Calculated properties

We ran GFN1-xTB (tight binding) on rocksalt PbSe (-1.2% biaxial strain in the (110) plane) and found that its volume is 25.6 Å³ per atom. Measurements on unstrained PbSe (Fm-3m) find a volume of 28.67 Å³/atom (298 K, diffraction).
We ran HSE06 on Ag5Sr (space group F-43m) (at 1 GPa) (remark: doubtful) and found that its mean density of states in a window of roughly ±0.2 eV centred on E_F is 0.400 states/eV per atom.
We ran r2SCAN+rVV10 on CoRh3S8 (space group R-3m) and found that its wavenumber of the lowest-lying optical phonon at the Brillouin zone centre (negative if imaginary) is -132.2 cm⁻¹.
We ran DD-RSH-CAM on CO2 (space group Cc) and found that its calculated minimum direct band gap is 12.71 eV.
We ran r²SCAN on Cd3ZnSe3Te (space group P3m1) and found that its formation energy per atom is -0.72 eV/atom.
When InMoO4 (space group I41md) is calculated with LDA, the net magnetic moment μ is 0.05 μB/atom.
When BaGa2Se2Te2 (space group Cccm) is calculated with PBEsol, the incompressibility is 27 GPa.
When Co3NiRh2 (space group C2/m) is calculated with SevenNet-l3i5 (machine-learned potential), the shear modulus (VRH average) is 93.12 GPa, the VRH Young's modulus is 245.2 GPa, the ν_VRH is 0.317, the polycrystalline P-wave velocity is 5.883 km s⁻¹, the S-wave velocity of the polycrystalline material is 3.047 km s⁻¹ and the Debye temperature from elastic constants is 441.4 K.